Calculations on Cu4P in No. 87 with MACE-MPA-0 (machine-learned potential) yield an E_f of 0.02 eV per atom. With GFN1-xTB (tight binding), we obtain for Sn2Si3 in R-3m a volume of 26.2 Å³/atom. Calculations on LiSbSe2 in R-3m with PET-OMat-S+D3(BJ) (machine-learned potential) (remark: without LO-TO splitting) yield a highest optical phonon frequency at Γ of 254 cm-1. With DFT-HSE06, we obtain for Mn2AuGe in No. 123 a magnetization M of 2.17 μB per atom. With PET-OMAD-S (machine-learned potential), we obtain for ordered Ge0.1Si0.9 in No. 44 a volume of 20.3 Å³/atom. With PET-OMAD-S (machine-learned potential), we obtain for BaMgAg2V2O8 in No. 147 (+2.25% uniaxial strain along [1-100], other dimensions held) an E(ε) − E(0) of 3.083 meV per atom and a σ (uniaxial, tension positive) of 3.196 GPa. With DFT-HSE06, we obtain for SrZrO2Se in No. 99 an electron band mass of 0.49 m₀. With DFT-r2SCAN, we obtain for In4NP3 in No. 8 a volume of 22.9 Å³/atom. With WC, we obtain for CdLa3O in No. 221 an E_f of -1.34 eV per atom. Calculations on AgBC4N4 in No. 215 (-3% uniaxial strain along [001]) with DFT-PBEsol (remark: without LO-TO splitting) yield a highest optical phonon frequency at Γ of 2270 cm-1. With RS-DDH, we obtain for Zr2Sn2PtS10 in No. 164 (at 1 GPa) a theoretical VBM–CBM gap of 1.19 eV. With HSEsol, we obtain for TiCu2Ga in No. 123 (remark: doubtful: it relaxed to a cell whose proportions differ from the given one's by over 8%; without LO-TO splitting) a highest optical phonon frequency at Γ of 300 cm-1. With MS-PBEl, we obtain for NaLiH2S2 in No. 5 an E_f of -0.77 eV per atom. With DFT-r2SCAN, we obtain for MnSi in No. 221 (remark: without LO-TO splitting) a highest optical phonon frequency at Γ of 372 cm-1. When MnSi (P213) is measured, the highest zone-centre phonon is 447 cm⁻¹ (single crystal, 288 K, Raman scattering). With r²SCAN+rVV10, we obtain for 2H-MoTe2 in No. 194 (-0.5% uniaxial strain along [11-20]) a theoretical VBM–CBM gap of 0.87 eV. When MoTe2 (P63/mmc) is measured, the band gap is 0.85 eV (ionic gate spectroscopy). Calculations on RbTe in No. 55 with DFT-r2SCAN yield a mass density of 4.385 g/cm^3, an average nearest-neighbor distance of 3.229 Å, a lattice constant a of 5.891 Å, a cell length b of 11.20 Å, a c lattice constant of 4.892 Å and a mean bond length between the Rb site and its 11 nearest neighbours of 3.825 Å. Experiment gives it a = 11.151, b = 5.854, c = 4.821 Å (Rietveld refinement of powder diffraction data, on the paper's own axes).